Simulation summary

1. W2Ti intermetallic (space group Fmmm): PET-OMat-S (machine-learned potential) enthalpy of formation -0.03 eV/atom
2. Ga2InN2Sb (space group P3m1): rev-vdW-DF2 enthalpy of formation -0.05 eV/atom
3. rock-salt CaS (space group Fm-3m): GGA-PBEsol enthalpy of formation -2.23 eV/atom; vs experiment: formation enthalpy = -480 kJ/mol (298 K)
4. cubic perovskite lead zirconate: LDA enthalpy of formation -2.78 eV/atom
5. Pt3Pd5 intermetallic (space group Cmm2): MACE-MPA-0 (machine-learned potential) enthalpy of formation -0.03 eV/atom
6. sodium hafnium oxide (Na2Hf2O5) (space group P4/mmm): SevenNet-l3i5 (machine-learned potential) enthalpy of formation -2.79 eV/atom
7. Ru7Pt intermetallic (space group P4/mmm): vdW-DF (remark: doubtful: it includes the strain energy of another functional's geometry) enthalpy of formation 0.53 eV/atom
8. zirconium vanadium nitride (ZrVN2) (space group P4/mmm): GGA-PBE (remark: doubtful: it includes the strain energy of another functional's geometry) enthalpy of formation -1.23 eV/atom
9. CsCl-type AuLi: PET-MAD-S 1.6 (machine-learned potential) enthalpy of formation -0.54 eV/atom
10. In5AlAs2Sb4 (space group P3m1): r2SCAN+rVV10 (remark: doubtful: it includes the strain energy of another functional's geometry) enthalpy of formation -0.22 eV/atom
11. W5Ta (space group Cmmm): PET-OMat-S (machine-learned potential) enthalpy of formation -0.04 eV/atom
12. lead yttrium tantalum fluoride (Pb2YTaF12) (space group C222): GGA-PBEsol enthalpy of formation -3.14 eV/atom
13. Pb2ZrTiO6 (space group P4/mmm): MACE-MPA-0 (machine-learned potential) enthalpy of formation -2.47 eV/atom
14. potassium bismuth tin oxide (KBiSn2O6) (space group Amm2): SCAN (remark: doubtful: it includes the strain energy of another functional's geometry) enthalpy of formation -1.68 eV/atom
15. MgCo6Ge6 (space group P6/mmm): PET-OMat-S (machine-learned potential) enthalpy of formation -0.22 eV/atom
16. Zr3Mo4CrN8 (space group P3m1): PET-OMat-S (machine-learned potential) enthalpy of formation -0.76 eV/atom
17. La2Sc2N3F3 (space group Pm): r²SCAN enthalpy of formation -2.75 eV/atom
18. Ru3Rh intermetallic (space group P-6m2): GGA-PBEsol enthalpy of formation 0.00 eV/atom
19. CoPt intermetallic (space group P6_3/mmc), ferromagnetic: LDA (remark: doubtful: it includes the strain energy of another functional's geometry) enthalpy of formation 0.02 eV/atom; vs experiment: CoPt (P4/mmm): formation enthalpy = -25 kJ/mol (thermochemical compilation)
20. HfZr2N3 (space group P-3m1): r²SCAN (remark: doubtful: it includes the strain energy of another functional's geometry) enthalpy of formation -2.00 eV/atom
21. tin germanide (SnGe) (space group I-4m2): PET-OMAD-S (machine-learned potential) enthalpy of formation 0.11 eV/atom
22. hafnium zirconium nitride (Hf2Zr3N5) (space group C2/m): GGA-PBEsol enthalpy of formation -1.98 eV/atom
23. CoSi (space group P4/mmm): PET-OMat-S (machine-learned potential) enthalpy of formation -0.41 eV/atom; vs experiment: CoSi (cubic, P213): formation enthalpy = -100.5 kJ/mol
24. WMoS3Te (space group P3m1): GGA-PBEsol (remark: doubtful: it includes the strain energy of another functional's geometry) enthalpy of formation -0.68 eV/atom
25. K3VSi2O7 (space group Cmcm): PBE+U enthalpy of formation -2.74 eV/atom
26. scandium ruthenium copper carbide (Sc2Ru3Cu3C2) (space group P4mm): revPBE (remark: doubtful: it includes the strain energy of another functional's geometry) enthalpy of formation -0.09 eV/atom
27. AsVSe4 (space group P-6m2): PBE+D3(BJ) enthalpy of formation -0.25 eV/atom
28. AgCuIn intermetallic (space group P3m1): LDA enthalpy of formation 0.07 eV/atom
29. Cu5NiSn2 (space group Pmm2): r²SCAN (remark: doubtful: it includes the strain energy of another functional's geometry) enthalpy of formation 0.02 eV/atom
30. barium bismuth niobium oxide (Ba2BiNbO6) (space group Pmm2): GGA-PBE (remark: doubtful: it includes the strain energy of another functional's geometry) enthalpy of formation -2.34 eV/atom
31. Al8P3As5 (space group Cm), Cm-ordered, unlike-pair fraction 46%: WC (remark: doubtful: it includes the strain energy of another functional's geometry) enthalpy of formation -0.50 eV/atom
32. Ga2NBr (space group P-6m2): r2SCAN+rVV10 enthalpy of formation -0.27 eV/atom